Simulation summary

compound  symmetry  system  functional  calculated band gap [eV]  expt.
Nb2Se  P4/nmm  -  r2SCAN+D3(BJ)  0.0  -
SrZn2Sn2  P21/m  (100) surface, 9.4 Å film  hybrid DFT (HSE06)  0.0  -
Pt3Bi4Te2  P31m  (10-10) face, 18.3-Å-thick slab  hybrid DFT (HSE06)  0.0  -
K2TlCl3  Immm  -  MS0  4.4  -
CdGeBr4  C2/m  atomically thin sheet, 1-layer  HSE12s  3.6  -
low-temperature triclinic IrTe2  -  (001) face, 8.5-Å-thick slab  HISS  0.0  bulk IrTe2 (C2/m): band gap = 0 eV (a metal, no gap)
NaGaO2  I-42d  (110) face, 3.7-Å-thick slab  hybrid DFT (HSE06)  4.5  -
PbMn2I6  C2/m  atomically thin sheet, 2 layers thick  HSE12s  3.6  -